First-principles data

monoclinic RbLiCd3O4 (space group Cm, monoclinic); HSE12s; computed VBM–CBM gap: 2.33 eV
monoclinic Ca2MgN2 (space group C2/m, monoclinic); DFT (r2SCAN); computed VBM–CBM gap: 0.56 eV
3R-NbSe2, under biaxial strain of -1% in the (0001) plane; r²SCAN+D3(BJ); computed VBM–CBM gap: 0.00 eV; vs experimental value: unstrained NbSe2 (P63/mmc): band gap 0 eV (a metal, no gap)
GaAlAsBi (space group P3m1); TPSS; computed VBM–CBM gap: 0.00 eV